| Crystal | Space group | Method | Remark | Result | measured |
|---|---|---|---|---|---|
| OsSbO₄ | #15 | HSE | - | calculated smallest direct band-gap energy E_g,dir 1.35 eV | - |
| cadmium zinc oxide (Cd₄ZnO₅) | #160 | HSE | - | calculated smallest direct band-gap energy E_g,dir 1.08 eV | Cd0.8Zn0.2O (alloy, Fm-3m): optical gap 2.52 eV (film, Optical gap) |
| TlIn₂(OH)F₈·H₂O | #11 | HSE06+D3 | - | calculated smallest direct band-gap energy E_g,dir 4.15 eV; calculated electronic band gap E_g with SOC included 4.10 eV; ρ 4.71 g/cm3; E_compound − E_competing phases 34 meV atom⁻¹ | - |
| actinium indium oxide (AcInO₃) | #74 | HSE | - | calculated smallest direct band-gap energy E_g,dir 3.89 eV; calculated electronic band gap E_g with SOC included 3.89 eV | - |
| Ga₂SiS₂ | #164 | HSE | - | calculated smallest direct band-gap energy E_g,dir 1.52 eV; calculated electronic band gap E_g with SOC included 1.40 eV | - |
| nickel rhenium oxide (NiRe₂O₈) | #198 | r²SCAN+U | - | calculated smallest direct band-gap energy E_g,dir 4.20 eV | - |
| ZnBeSi2N4 | Pmc21 | HSE | - | calculated smallest direct band-gap energy E_g,dir 5.03 eV; ρ 4.18 g/cm3; E_compound − E_competing phases 61 meV atom⁻¹ | - |
| Ba₃Ca₂CuV₃O₁₃ | #176 | HSE | - | calculated smallest direct band-gap energy E_g,dir 3.97 eV; calculated electronic band gap E_g with SOC included 3.92 eV | - |
| Ca7Cd2Se3S6 | P-3m1 | HSE | - | calculated smallest direct band-gap energy E_g,dir 2.30 eV | - |
| copper gallium selenide (CuGa₅Se₄) | #82 | HSE | - | calculated smallest direct band-gap energy E_g,dir 1.23 eV; calculated electronic band gap E_g with SOC included 1.16 eV | - |
| cerium terbium selenide (CeTbSe₃) | #70 | HSE | 4f levels left out | calculated smallest direct band-gap energy E_g,dir 2.44 eV; calculated electronic band gap E_g with SOC included 2.33 eV | - |
| tin germanide (SnGe₇) | #186 | HSE | - | calculated smallest direct band-gap energy E_g,dir 0.11 eV; calculated electronic band gap E_g with SOC included 0.00 eV | SnGe7 (alloy, Fd-3m): band gap 0.49 eV (film, 4 K, photoluminescence peak) |
| LiSbO3 | R-3 | HSE | - | calculated smallest direct band-gap energy E_g,dir 5.06 eV | - |
| InGa₃Ge₂S₂ | #17 | r²SCAN | - | calculated smallest direct band-gap energy E_g,dir 0.78 eV | - |
| Be₃SiO | #15 | HSE | - | calculated smallest direct band-gap energy E_g,dir 0.11 eV | - |
| SiTe₂ | #122 | HSE | - | calculated smallest direct band-gap energy E_g,dir 2.15 eV; calculated electronic band gap E_g with SOC included 1.36 eV | - |
| gadolinium oxide (Gd₂O₃) | #61 | HSE | - | calculated smallest direct band-gap energy E_g,dir 5.34 eV; ρ 8.21 g/cm3; E_compound − E_competing phases 120 meV atom⁻¹ | Gd2O3 (C2/m): optical gap 5.1 eV (roughly, at an unstated temperature, by electron energy-loss spectroscopy, on a thinned polycrystal); Gd2O3 (phase not stated): density 7.41 g/cm³ (theoretical (fully dense)) |
| WMo2Te6 | Cmcm | HSE | - | calculated smallest direct band-gap energy E_g,dir 1.33 eV | - |
| thortveitite-type In₂Ge₂O₇ | - | HSE | - | calculated smallest direct band-gap energy E_g,dir 3.86 eV; calculated electronic band gap E_g with SOC included 3.86 eV | band gap 4.43 eV |
| SnGeO2F4 | P21/c | HSE | - | calculated smallest direct band-gap energy E_g,dir 4.03 eV; calculated electronic band gap E_g with SOC included 4.03 eV | - |
| gallium aluminum tungsten oxide (GaAlW₃O₁₂) | #198 | HSE | - | calculated smallest direct band-gap energy E_g,dir 6.15 eV | - |
| gallium aluminum oxide (Ga₃AlO₆) | #206 | HSE | - | calculated smallest direct band-gap energy E_g,dir 5.12 eV | Al0.5Ga1.5O3 (alloy, monoclinic beta, C2/m): band gap 5.15 eV (film, XPS energy loss onset) |
| magnesium aluminum oxide (Mg₂Al₂O₅) | #12 | HSE | - | calculated smallest direct band-gap energy E_g,dir 6.04 eV; ρ 3.58 g/cm3; E_compound − E_competing phases 67 meV atom⁻¹ | - |
| calcium yttrium scandium oxide (CaYScO₄) | #62 | HSE | - | calculated smallest direct band-gap energy E_g,dir 5.05 eV; calculated electronic band gap E_g with SOC included 5.05 eV | - |